formula; space group; case; method; remark; result; measured
CsAgCl2; P4/nmm; -; HSE06 hybrid DFT; -; "lattice constant a 5.107 Å; lattice constant c 9.989 Å; density 3.973 g/cm³; mean distance to the nearest neighbour 2.821 Å; shortest distance between two atoms 2.537 Å"; -
trigonal Co₁₉Fe₂Pd₉; P31m; closely spaced impurity pair; r2SCAN+rVV10; -; "density of states within about 0.4 eV of the Fermi level 0.807 states/eV per atom; spin polarisation near the Fermi level -66.86 %; net spin moment of the cell 44.04 μB; largest spin moment on one atom 3.185 μB; interaction energy of the pair (negative for attraction) 0.068 eV"; -
W3GeSi5; I4mm; -; N12; -; density of states within about 0.2 eV of the Fermi level 0.111 states/eV per atom; -
Ga2PAs; -; (010) film, about 14 Å thick ({11-20} on the underlying hexagonal axes), with N for the outermost As; HISS; -; theoretical band gap 1.06 eV; -
Cr3Au5; Cmmm; -; r2SCAN meta-GGA; not the ground state; "lattice constant a 7.445 Å; lattice constant b 8.477 Å; lattice constant c 4.326 Å"; -
tetragonal BaP₂RhRu; I4̄m2; -; r2SCAN meta-GGA; -; "lattice constant a 3.978 Å; lattice constant c 12.60 Å"; -
Ca3TaN3; Cmcm; (001) surface, 5.1 Å film; DFT (PBEsol); -; ionization energy 3.22 eV; -
tetragonal Mo₅Nb₂Ti; I4/mmm; substitutional Cr impurity at the Mo site (Cr_Mo) (next to 2 Mo, 4 Nb and 2 Ti), x_Cr = 10%; vdW-DF3-opt1; doubtful: the k-mesh, or the interpolation on it, may be too coarse; density of states within about 0.4 eV of the Fermi level 0.834 states/eV per atom; -
tetragonal GaGeMn; P4/nmm; substitutional Si impurity at the Ga site (Si_Ga), sublattice concentration 1/8; r2SCAN meta-GGA; -; "lattice constant a 4.010 Å; lattice constant c 5.859 Å; mean distance from the doped site to its 9 nearest neighbours 2.676 Å; change in volume per atom -1.869 %"; -
β-InSe; -; substitutional Sr impurity at the In site (Sr_In), sublattice concentration 1/16; rev-vdW-DF2; -; theoretical gap between filled and empty levels 0.000 eV; -
rhombohedral Al₈Ca₃La; R3m; -; MACE-MPA-0 (machine-learned potential); -; "shear modulus (Hill average) 41.35 GPa; Young's modulus (Hill average) 100.8 GPa; elastic constant C11 113.6 GPa; elastic constant C12 31.66 GPa; elastic constant C13 32.41 GPa; elastic constant C33 116.0 GPa"; -
orthorhombic ClMnS₂Sb; Pnma; (0 1 0) surface, d_slab = 7.5 Å; r2SCAN meta-GGA; not the ground state; electron affinity 3.95 eV; -
CoNi3Cu2; P4mm; -; LDA+SOC; -; "density of states within about 0.2 eV of the Fermi level 1.252 states/eV per atom; largest spin moment on one atom 1.568 μB; largest orbital moment on one atom, in size 0.081 μB"; -
AgGa4Al3; C2/m; -; HSE06 hybrid DFT; -; density of states within about 0.2 eV of the Fermi level 0.378 states/eV per atom; -
MgNbPd6; P4/mmm; neutral Mg-on-Nb antisite, 32-atom cell; BEEF-vdW; -; density of states within about 0.4 eV of the Fermi level 0.679 states/eV per atom; -
Zr3Pd4Sb4; I-42m; neutral Sb interstitial, 33-atom cell; r2SCAN meta-GGA; -; largest shift of a host atom 0.226 Å; -
hexagonal CrPTi; P6̄2m; -; PET-OMat-S (machine-learned potential); -; volume 12.8 Å³/atom; volume = 12.96 Å³/atom (diffraction)
orthorhombic Co₄NiRu; Amm2; (1 1 0) surface, d_slab = 4.3 Å; r2SCAN meta-GGA; -; net moment 1.75 μB/atom; -
monoclinic Cu₂S₃Si; -; (0 1 0) surface, d_slab = 16.6 Å; HSE06 hybrid DFT; -; theoretical smallest direct gap 2.063 eV; bulk Cu2S3Si (Cc): band gap = 2.56 eV (powder)
ilmenite-type LiNbO3; R-3; Zn substituting for Nb, 25% Zn; TASK; -; "net spin moment of the cell 3 μB; largest spin moment on one atom 0.822 μB"; -
ZrV3C4; R-3m; neutral C vacancy (next to 3 V and 3 Zr), 32-atom cell, from the pure elements; DFT (PBEsol); -; defect formation energy 0.32 eV; -
rhombohedral Cd₄Se₅Zn; R3m; (112̄0) surface, d_slab = 8.5 Å; HSE06 hybrid DFT; -; "mean distance to the nearest neighbour 2.550 Å; distance between the film's outermost nuclei 6.944 Å; shortest distance between two atoms 2.401 Å"; -
trigonal AlAs₆Ga₄In; P3; -; SCAN+rVV10; doubtful: it includes the strain energy of another functional's geometry; energy of formation -0.37 eV/atom; -
orthorhombic AgBr₃Cl₃Cs₂Cu; Fmm2; -; SevenNet-l3i5 (machine-learned potential); -; "shear modulus (Hill average) 6.52 GPa; Young's modulus (Hill average) 16.92 GPa; highest zone-centre vibration of the computed cell 305.6 cm⁻¹; energy of mixing from Cs2AgCuBr6 and Cs2AgCuCl6 in the I4/mmm structure -0.866 meV/atom; Poisson's ratio (Hill average) 0.297; longitudinal speed of sound in a polycrystal 2.353 km/s"; -
tetragonal AgBiSn; I4mm; (1 0 0) surface, d_slab = 5.0 Å; DFT-LDA; -; work function 4.19 eV; -
hexagonal SSn₃Zr₅; P6₃/mcm; neutral vacancy on the Sn sublattice (V_Sn), 36-atom supercell; HSE06 hybrid DFT; -; density of states within about 0.4 eV of the Fermi level 0.435 states/eV per atom; -
monoclinic Al₆P₅Sb; C2; (1 0 0) surface, d_slab = 5.9 Å; HISS; doubtful: it includes the strain energy of another functional's geometry; surface energy 1.09 J/m2; -
La2Pt2In; P4/mbm; (100) surface, 11.8 Å film; HSE06 hybrid DFT; -; work function 2.63 eV; -
cubic AlNY₃; Pm3̄m; substitutional Ge impurity at the Al site (Ge_Al), sublattice concentration 1/7; WC; -; density of states within about 0.4 eV of the Fermi level 0.406 states/eV per atom; -
triclinic F₁₂NiV₂; P1̄; 2D sheet, 1L; LDA+U; doubtful; hole mass (harmonic mean over directions) 4.956 m_e; -
Nb2Co3Zn2; R-3m; (11-20) surface, 10.5 Å film; DFT (PBEsol); -; "density of states within about 0.2 eV of the Fermi level 0.643 states/eV per atom; spin polarisation near the Fermi level 10.16 %; largest spin moment on one atom 0.929 μB"; -
Rh2NiIn3; P-3m1; (10-10) surface, 3.9 Å film; r2SCAN meta-GGA; -; work function 4.15 eV; -